anatase HfO$_{2}$ by DFT-r2SCAN => formation energy -3.9 eV per atom; vs experimental value: HfO2 (monoclinic, P21/c): formation enthalpy = -1144.7 kJ/mol (298 K)
cubic PbRuO$_{3}$ (space group Pm$\bar{3}$m) by DFT-HSE06 => largest spin moment on one atom 1.092 μB
InGaS2, sheet by DFT-PBEsol => mean distance to the nearest neighbour 2.428 Å, height between the outermost atoms 4.915 Å, lattice constant a 3.697 Å, mean distance from the S site to its 3 nearest neighbours 2.428 Å
monoclinic Au$_{2}$CuSn$_{3}$ (space group C2/m), -1.2% equibiaxial strain in (100) by DFT-r2SCAN => volume 21 Å³ per atom
rhombohedral SnSi$_{6}$C$_{7}$ (space group R3m), at 2 GPa by DFT-r2SCAN => calculated smallest direct gap 2.695 eV
Cd2SSe (space group R-3m) by revPBE (remark: doubtful) => density of states within about 0.2 eV of the Fermi level 0.091 states/eV per atom
monoclinic HfGe$_{4}$SiN$_{8}$ (space group C2/m), [001] axis strained uniaxially by -2.25% by HSE06@PBE => calculated band gap 2.2 eV
tetragonal Al$_{4}$P$_{3}$As (space group P$\bar{4}$m2), +1.5% equibiaxial strain in (001) by mBJ (remark: doubtful) => electron effective mass 0.39 electron masses
rhombohedral GeSb$_{2}$Se$_{2}$Te$_{2}$ (space group R$\bar{3}$m), -3% equibiaxial strain in (0001) by DFT (LDA) => volume 25 Å³ per atom
monoclinic Hf$_{3}$ZrSe$_{8}$ (space group P2/m), +0.75% equibiaxial strain in (100) by PBE+D3(BJ) => lattice constant a 6.050 Å, lattice constant b 7.505 Å, lattice constant c 6.490 Å, density 7.092 g/cm³, mean distance to the nearest neighbour 2.676 Å, shortest distance from Se to its first shell of neighbours 2.674 Å
hexagonal AuC$_{6}$ (space group P6/mmm), at 12 GPa by PET-OMAD-S (machine-learned potential) => volume 10 Å³ per atom
CdSnO3 (space group Pnma), +2.25% uniaxial strain along [010], other dimensions held by PET-OMat-S+D3(BJ) (machine-learned potential) => energy relative to the unstrained cell 4.810 meV/atom, uniaxial stress, positive in tension 5.311 GPa
Cu, [110] axis strained uniaxially by -0.8% by DFT-PBEsol => volume 11 Å³ per atom; vs experimental value: unstrained Cu (Fm-3m): volume = 11.49 Å³/atom (180 K, diffraction)
Sn2PtS4Se2, sheet, +1.6% biaxial strain in its plane by DFT-PBE => ionization energy 6.4 eV
tetragonal Ti$_{2}$WMoAl$_{12}$ (space group P4/mmm) by DFT-r2SCAN (remark: doubtful: it includes the strain energy of another functional's geometry) => formation energy -0.4 eV per atom
orthorhombic TaNbN$_{2}$ (space group Amm2), [100] axis strained uniaxially by +1% by DFT-PBEsol => calculated band gap 0.0 eV
Y2GaAlO6 (space group R3) by DFT-PBEsol (remark: doubtful) => hole mass (harmonic mean over directions) 1.084 m_e
hexagonal Mn$_{3}$Ni$_{3}$BiP$_{2}$ (space group P$\bar{6}$) by DFT-r2SCAN (remark: doubtful: it includes the strain energy of another functional's geometry) => formation energy -0.3 eV per atom
trigonal InAlN$_{2}$ (space group P3m1), -0.5% equibiaxial strain in (0001) by HSE06@PBE => calculated band gap 2.0 eV; vs experimental value: Al0.5In0.5N (alloy, wurtzite, P63mc): optical gap = 2.56 eV (film, sputtered on sapphire, degenerate n-type 10^20-10^21 cm-3, Burstein-Moss shifted)
monoclinic CaBrCl (space group P2/m), +2.4% biaxial strain parallel to (001), zero out-of-plane strain by PBE+D3(BJ) => calculated smallest direct gap 4.812 eV
trigonal Zr$_{2}$Si$_{3}$C$_{3}$Sn$_{2}$ (space group P3m1), at 6 GPa by PET-OMAD-S (machine-learned potential) => volume 15 Å³ per atom
clinopyroxene MgGeO$_{3}$, uniaxial [001] strain of +3.6%, laterally clamped by DFT-PBE => hole mass (harmonic mean over directions) 2.128 m_e
orthorhombic FeCoAs$_{2}$ (space group Pmn2$_{1}$), +2.4% biaxial strain parallel to (001), zero out-of-plane strain by DFT-PBE (remark: doubtful) => density of states within about 0.2 eV of the Fermi level 0.398 states/eV per atom
GaSe, 2D slab, uniaxially strained by +1.5% along a shortest lattice vector by DFT-PBEsol => ionization energy 5.8 eV
tetragonal SiZrO$_{4}$ (space group P$\bar{4}$m2) by DFT-PBEsol => volume 10 Å³ per atom; vs experimental value: SiZrO4 (I41/amd): volume = 10.91 Å³/atom (diffraction)
AuCu3-type YIn3 (space group Pm-3m) by vdW-DF-cx => volume 24 Å³ per atom; vs experimental value: volume = 24.33 Å³/atom (diffraction)
rhombohedral In$_{4}$P$_{2}$NSb (space group R3m) by MACE-MPA-0 (machine-learned potential) (remark: without LO-TO splitting) => highest zone-center phonon 516 cm⁻¹
orthorhombic SrYPt$_{4}$C$_{4}$ (space group F222) by revPBE => density of states within about 0.2 eV of the Fermi level 0.481 states/eV per atom
monoclinic SnPbGeSi$_{3}$N$_{8}$ (space group Pm), +2% equibiaxial strain in (001) by DFT-PBE => longest distance from Pb to its first shell of neighbours 2.192 Å, strain normal to the (001) plane -1.427 %
In2Al3SbAs4 (space group Cm) by DFT-PBE => lowest optical phonon at the zone centre (negative if imaginary) 38.24 cm⁻¹
InTeI, sheet, +0.75% uniaxial strain along a shortest lattice vector by DFT-PBE => electron affinity 4.2 eV
monoclinic Nb$_{3}$WC$_{2}$ (space group Cm), [001] axis strained uniaxially by +1% by DFT-r2SCAN => volume 14 Å³ per atom